First-principles data

compound, symmetry, system, expt., functional, remark, result
Ga3AlAs3P, "Amm2, #38", -, -, r2SCAN, -, effective mass of electrons 0.10 m_0
B27 iron monoboride, -, "ε_[010] = +2.25%, uniaxial", "unstrained FeB (Pnma): ordered moment 1.1 μB (for Fe, 4 K, magnetisation)", PBE, -, DOS within ~0.2 eV of E_F 0.815 states/eV per atom; spin polarisation near the Fermi level -73.51 %; maximum local spin moment 1.209 Bohr magnetons; strain energy per atom 3.068 meV/atom; uniaxial stress (tension positive) 5.289 GPa
GeMoTe3, -, freestanding sheet, -, PBE, -, magnetic moment 0.5 Bohr magnetons per atom
AuAsF4, "Cmmm, #65", at the lattice parameters of AuSbF4, -, HSE06@PBE, -, theoretical energy gap 1.9 eV
1T-HfS2, P-3m1, "-3% biaxial strain in the (0001) plane, other dimensions held", -, HSE03, -, theoretical lowest direct bandgap 2.188 eV
NaV2O5, "Cmcm, #63", -, "NaV2O5 (α', Pmn21): density 3.42 g/cm³ (directly measured density)", r2SCAN, -, lattice parameter along the a axis 3.613 angstrom; lattice constant b 10.99 angstrom; cell parameter along the c axis 11.27 angstrom; crystallographic density D_x 3.039 g/cm³; mean NN distance 1.798 angstrom; smallest separation between any vanadium atom and another atom 1.606 angstrom
TiO2, P3121, on the lattice of SnO2, unstrained TiO2 (phase not stated): band gap 3.0 eV (bulk), HSEsol, -, theoretical energy gap 5.1 eV
ZrHfO4, "I-4m2, #119", -, -, LDA, -, effective mass of electrons 0.60 m_0
Ca2CoAg, "P4/mmm, #123", -, -, optB88-vdW, -, mean atomic volume 22 Å^3/atom
BaTiO3 (barium titanium oxide), "P63/mmc, #194", -, BaTiO3 (R3m): volume 12.85 Å³/atom (diffraction), PBEsol, -, mean atomic volume 14 Å^3/atom
LiNbO3-type magnesium metasilicate, -, "+2.4% (0001) biaxial strain, out-of-plane dimension fixed", "unstrained MgSiO3 (enstatite, Pbca): band gap 8.8 eV (300 K, normal-incidence specular reflectance)", RPBE, -, theoretical lowest direct bandgap 4.399 eV
SnHfSi2O8, "P3m1, #156", -, -, PBE, -, effective mass of electrons 1.01 m_0
In2AlP2Sb, "Imm2, #44", "ε_[001] = +1%, uniaxial", -, r2SCAN, -, lattice parameter along the a axis 4.189 angstrom; lattice constant b 4.236 angstrom; cell parameter along the c axis 18.15 angstrom; crystallographic density D_x 4.540 g/cm³; mean NN distance 2.538 angstrom; shortest bond length from Al to its first coordination sphere 2.442 angstrom
TaNbS2Te2, "P-6m2, #187", under biaxial strain of -1.5% in the (0001) plane, -, PBE+D3(BJ), -, mean atomic volume 21 Å^3/atom
quartz (silicon dioxide), "P3121, #152", "-3% (0001) biaxial strain, out-of-plane dimension fixed", -, PBEsol, -, mean NN distance 1.619 angstrom; shortest bond length from O to its first coordination sphere 1.619 angstrom; longest O–neighbour distance in the first coordination sphere 1.625 angstrom
Hf4WC5, "R-3m, #166", under biaxial strain of -1% in the (0001) plane, -, PBE, -, DOS within ~0.2 eV of E_F 0.182 states/eV per atom
ZnTeO4, -, freestanding sheet, -, PBE, -, theoretical lowest direct bandgap 2.433 eV
Li4PCl, "R-3m, #166", under biaxial strain of -3% in the (0001) plane, -, PET-OMat-S (machine-learned potential), -, strain energy per atom 8.815 meV/atom; mean biaxial stress (tension positive) -2.708 GPa
alpha-tin, "Fd-3m, #227", -, volume 34.19 Å³/atom (diffraction), optB88-vdW, -, mean atomic volume 36 Å^3/atom
Fe3CoNi8, "Pmmm, #47", -, -, SevenNet-l3i5 (machine-learned potential), -, Voigt–Reuss–Hill shear modulus 84.17 GPa; polycrystalline Young's modulus (Hill) 221.0 GPa; Poisson's ratio (Voigt–Reuss–Hill average) 0.313; longitudinal sound speed in the polycrystalline material 5.946 km/s; transverse elastic wave velocity in the polycrystal 3.105 km/s; Debye characteristic temperature from elastic data 464.6 K
Nb2CN, "R-3m, #166", "ε_[0001] = +1.6%, uniaxial", -, PET-MAD-S 1.6 (machine-learned potential), without LO-TO splitting, highest Γ-point phonon frequency 606 cm⁻¹
zinc-blende ZnS, -, "+2% (111) biaxial strain, out-of-plane dimension fixed", -, WC, -, strain energy per atom 8.664 meV/atom; mean biaxial stress (tension positive) 3.350 GPa
SnGe3, "P-6m2, #187", under biaxial strain of -1% in the (0001) plane, -, r2SCAN, -, out-of-plane strain normal to (0001) 0.367 %
ZnSnO2, -, sheet, -, PBE+D3, doubtful, ionization potential 4.1 eV